compound; symmetry; measured; method; V/N [Å3/atom]
OsSeS; Pmn21, no. 31; -; r2SCAN; 17
Na2MgSiS4; Pc, no. 7; -; PBEsol; 23
Th2BeSiB2; Imm2, no. 44; -; r2SCAN; 16
Li5NCl2; R-3m, no. 166; -; r2SCAN; 14
Y2NbRu3; R-3m, no. 166; -; r2SCAN; 19
durangite (NaAl(AsO4)F); -; volume = 10.93 Å³/atom (diffraction); r2SCAN; 11
AcTaO4; I41/a, no. 88; -; r2SCAN+rVV10; 15
SrZnSbAs; P4/nmm, no. 129; -; r2SCAN; 25
ScSiB3O8; P21/c, no. 14; -; r2SCAN; 9
RuIrSb2; P21/m, no. 11; -; r2SCAN; 19
MgB8O6; R-3m; -; r2SCAN; 9
ordered HfTe0.5Se0.5; P4mm, no. 99; -; r2SCAN+rVV10; 22